Calculated properties

| compound | symmetry | theory | result | measured |
|---|---|---|---|---|
| Am2Fr5S4ICl8 | Immm, No. 71 | r²SCAN+rVV10 | Am-site μ_spin magnitude (incl. SOC) 5.31 Bohr magnetons; S-site μ_spin magnitude (incl. SOC) 0.16 Bohr magnetons | - |
| ScCaNaCl6 | P-31c, No. 163 | r²SCAN+rVV10 | slope of Eg versus pressure -42.0 meV/GPa; calculated band gap volume deformation potential 1.03 eV; calculated rate of change of the minimum vertical gap with the natural logarithm of volume 0.30 eV; bulk modulus (K) 24.4 GPa | - |
| RuSc2Si2 | C2/m, No. 12 | DFT-r2SCAN | volume 17.1 A^3/atom | - |
| D03 Mg3Nd | - | DFT-r2SCAN | L* 80; CIELAB a* -9; b* (CIELAB color) 3; chroma C* 10 | - |
| AgMg2SnSe4 | I-42m | r²SCAN+rVV10 | net spin moment μS from a spin-orbit calculation 0.87 μB per formula unit | - |
| TiTa2Si2 | P4/mbm | DFT-r2SCAN | worst-axis resistivity scaling figure of merit ρ0 × λ 36.8 ×10⁻¹⁶ Ω m² | - |
| Zn4LaCa | Imm2, No. 44 | DFT-r2SCAN | elastic tensor component C11 116 GPa; elastic tensor component C12 24.4 GPa; elastic tensor component C13 38.7 GPa; elastic tensor component C22 78.8 GPa; elastic tensor component C23 29.8 GPa; elastic tensor component C33 77.8 GPa | - |
| Ni6Sr3As2P4 | Immm, No. 71 | DFT-r2SCAN | reflectivity (450 nm) 30 %; reflectivity (550 nm) 41 %; reflectivity (633 nm) 51 %; reflectivity (650 nm) 53 % | - |
| Y4CaS6 | Cmcm, No. 63 | DFT-r2SCAN | 400–700 nm absorption cross section per volume of a sphere in water in the small-particle limit 7.7 μm²/μm³; 700–1350 nm absorption cross section per volume of a sphere in water in the small-particle limit 24 μm²/μm³ | - |
| PtLa3N | Pnma, No. 62 | DFT-r2SCAN | bare intraband plasma frequency ħω_p 2.33 eV; lowest unscreened intraband plasma energy over electric-field directions 2.05 eV; energy of the lowest plasmon mode 11.66 eV; −ε1/ε2 at 633 nm 0.25; total solar absorptance of an opaque surface 48 %; light transmittance τv of a 10 nm layer 43 % | - |
| C4H10O6Zn | C2/c, No. 15 | r²SCAN+rVV10 | volume 9.1 A^3/atom | volume 9.60 Å³/atom (110 K, diffraction) |
| RuPdBr6 | C2/m, No. 12 | r²SCAN+rVV10 | net spin moment 0.00 μ_B/atom | - |
| CaAlTaO5 | C2/c | r²SCAN shifted to the HSE06 gap | n(0) 1.87; electronic contribution to the dielectric constant 3.51; refractive index at a wavelength of 589 nm 1.91; optical birefringence (λ → ∞) 0.013; 589 nm birefringence 0.019; Abbe number 39 | - |
| KUSi2O7 | P4/mbm | r²SCAN+U | elastic tensor component C11 221 GPa; elastic tensor component C12 116 GPa; elastic tensor component C13 37.9 GPa; elastic tensor component C33 197 GPa; elastic tensor component C44 31.4 GPa; elastic tensor component C66 52.2 GPa | - |
| SrNi5Si2 | Immm | DFT-r2SCAN | elastic tensor component C11 173 GPa; elastic tensor component C12 85.6 GPa; elastic tensor component C13 67.2 GPa; elastic tensor component C22 263 GPa; elastic tensor component C23 59.3 GPa; elastic tensor component C33 183 GPa | - |
| Li2Au | Pnma | DFT-r2SCAN | bare intraband plasma frequency ħω_p 5.06 eV; lowest unscreened intraband plasma energy over electric-field directions 4.46 eV; energy of the lowest plasmon mode 8.15 eV; −ε1/ε2 at 633 nm 1.4; total solar absorptance of an opaque surface 28 %; light transmittance τv of a 10 nm layer 43 % | - |